At the GGA-PBEsol level, UNi₅ in F4̄3m (+1% biaxial strain in the (001) plane) shows a V/N of 12.5 A^3/atom.

According to r²SCAN, LaInOSe₂ in Aem2 has a V/N of 23.2 A^3/atom.

According to r²SCAN, CuMoFe2Pt4 in P4/mmm (+1.5% biaxial strain in the (001) plane) has a V/N of 14.3 A^3/atom.

When C6H8N2O2 (P21/c) is measured, the volume is 8.64 Å³/atom (173 K, diffraction). At the r2SCAN+D3(BJ) level, C₆H₈N₂O₂ in P2₁/c shows a V/N of 8.4 A^3/atom.

According to GGA-PBEsol, MnFeZrGe₂ in I4̄m2 (at 1.5 GPa) has a V/N of 14.7 A^3/atom.

According to r2SCAN+D3(BJ), SnV₃S₅Te₃ in P3m1 has a V/N of 21.5 A^3/atom.

According to HSE06, AgCu₂SbSe₄ in I4̄2m has a V/N of 24.5 A^3/atom.

According to r²SCAN, La4PdAg3 in Pmm2 (-0.75% biaxial strain in the (001) plane) has a V/N of 27.9 A^3/atom.

When C6H8N3O5Re (P-1) at ambient pressure is measured, the volume is 10.56 Å³/atom (292 K, diffraction). According to rVV10, C₆H₈N₃O₅Re in P1̄ (at 4 GPa) has a V/N of 8.8 A^3/atom.

According to PET-OMat-S (machine-learned potential), ZnTiN₂ in Pna2₁ has a V/N of 12.3 A^3/atom.

Measurements on MoPO5 (Cc) at ambient pressure find a volume of 12.23 Å³/atom (300 K, diffraction). According to MACE-MPA-0 (machine-learned potential), MoPO₅ in C2/c (at 4 GPa) has a V/N of 12.2 A^3/atom.

At the r²SCAN level, Cd₂GePbP₄ in I4̄ shows a V/N of 24.7 A^3/atom.

According to HSE06, AlPS₂Se₂ in P1 has a V/N of 25.1 A^3/atom.

When unstrained MoNi3 (Pmmn) is measured, the volume is 11.90 Å³/atom (diffraction). According to GGA-PBEsol, MoNi3 in Pmmn (+2.4% biaxial strain in the (010) plane) has a V/N of 11.8 A^3/atom.

As measured, unstrained CF4 (C2/c) has a volume of 13.28 Å³/atom (diffraction). At the r2SCAN+rVV10 level, α-CF₄ in C2/c (+1.5% biaxial strain in the (001) plane) shows a V/N of 12.2 A^3/atom.

According to r²SCAN, Au3Ag2Zn in Cmmm has a V/N of 16.9 A^3/atom.